Simulation summary

cubic perovskite TiSrO3, uniaxially strained by +1.6% along [111]
functional: DFT-PBEsol
volume: 11.9 Å³ per atom
observed: unstrained TiSrO3 (Pm-3m): volume = 11.85 Å³/atom (diffraction)

Ge3N4 (P31c)
functional: DFT-PBE
volume: 12.8 Å³ per atom

ordered Sc0.5Al0.5N (R-3m, rhombohedral), at 12 gigapascals
functional: DFT-PBEsol
volume: 9.3 Å³ per atom

B2 CoFe
functional: EAM (force field)
volume: 11.4 Å³ per atom
observed: volume = 11.66 Å³/atom (diffraction)

SnO2 (P42/nmc, tetragonal)
functional: PET-OMat-S (machine-learned potential)
volume: 11.9 Å³ per atom
observed: SnO2 (P42/mnm): volume = 11.97 Å³/atom (diffraction)

SnSi7C8 (Pm)
functional: GFN1-xTB (tight binding)
volume: 11.5 Å³ per atom

Co3Ti3GeSi2 (P-6, hexagonal)
functional: DFT-PBEsol
volume: 12.8 Å³ per atom

Sn2SeO3 (R-3m)
functional: DFT-r2SCAN
volume: 17.1 Å³ per atom

Sn2LaNaO6 (P4/mmm, tetragonal)
functional: DFT-PBEsol
volume: 13.2 Å³ per atom

Rb2PtSi2 (P-3m1)
functional: DFT-r2SCAN
volume: 40.7 Å³ per atom

CuS (P42/mmc, tetragonal), uniaxially strained by -0.8% along [100]
functional: optB88-vdW
volume: 18.5 Å³ per atom
observed: unstrained CuS (P63/mmc): volume = 17.01 Å³/atom (diffraction)

ordered NiGe0.25Si0.75 (R3, rhombohedral), biaxially strained by +1% in the (0001) plane
functional: DFT-PBE
volume: 12.1 Å³ per atom

ordered Cd0.5Zn0.5SnO3 (R3, rhombohedral), biaxially strained by +0.75% in the (10-10) plane
functional: SevenNet-l3i5 (machine-learned potential)
volume: 12.8 Å³ per atom

RbAgF3 (Pm-3m), started as Cmmm
functional: SevenNet-0 (machine-learned potential)
volume: 17.4 Å³ per atom
observed: RbAgF3 (I4/mcm): volume = 16.94 Å³/atom (diffraction)

Sn2SSe (Pmm2)
functional: DFT-PBE
volume: 26.9 Å³ per atom

K4CoSb2 (C2221)
functional: DFT-PBE
volume: 39.2 Å³ per atom

TaAgN2 (R-3m, rhombohedral)
functional: DFT-PBE
volume: 12.8 Å³ per atom

MoWS4 (P-6m2), +1% biaxial strain in the (0001) plane
functional: PBE+D3(BJ)
volume: 17.6 Å³ per atom

Al2Sc3BN6 (P3m1, trigonal)
functional: PET-MAD-S 1.6 (machine-learned potential)
volume: 11.7 Å³ per atom

TiO2 (P6222, hexagonal), biaxially strained by -2% in the (10-10) plane
functional: PET-OMat-S (machine-learned potential)
volume: 19.9 Å³ per atom
observed: unstrained TiO2 (P42/mnm): volume = 10.38 Å³/atom (diffraction)

SrIn2P2 (P63/mmc)
functional: DFT-PBEsol
volume: 25.7 Å³ per atom
observed: volume = 25.86 Å³/atom (90 K, diffraction)

NbHfY2 (Pmm2, orthorhombic)
functional: PET-MAD-S 1.6 (machine-learned potential)
volume: 25.3 Å³ per atom

VNbCN (P3m1), +3% biaxial strain in the (0001) plane
functional: SCAN
volume: 10.2 Å³ per atom

Zn2CuAg (P4/mmm, tetragonal)
functional: DFT-PBE
volume: 14.6 Å³ per atom

high quartz (SiO2), at 9 gigapascals
functional: rigid-ion Morse (force field)
volume: 13.0 Å³ per atom
observed: SiO2 (P6222) at ambient pressure: volume = 13.23 Å³/atom (diffraction)

InSc2Y2N5 (I4/mmm, tetragonal), biaxially strained by -2.4% in the (001) plane
functional: PET-OMAD-S (machine-learned potential)
volume: 12.4 Å³ per atom

HgCs2F4 (I4/mmm, tetragonal), biaxially strained by +1.5% in the (001) plane
functional: MACE-MPA-0+D3(BJ) (machine-learned potential)
volume: 23.3 Å³ per atom

HfAl2CdO6 (P-3m1, trigonal), biaxially strained by +1.5% in the (0001) plane
functional: DFT-PBE
volume: 11.7 Å³ per atom

NbAlSr4O8 (C2/m, monoclinic)
functional: DFT-PBE
volume: 14.0 Å³ per atom

rock-salt HfN
functional: DFT-PBE
volume: 11.8 Å³ per atom
observed: volume = 11.53 Å³/atom (diffraction)

CuSr2O4 (I4/mmm, tetragonal), uniaxially strained by -1.5% along [001]
functional: DFT (LDA)
volume: 12.3 Å³ per atom

TiSnBa2O6 (P4/mmm, tetragonal)
functional: DFT-PBE
volume: 13.9 Å³ per atom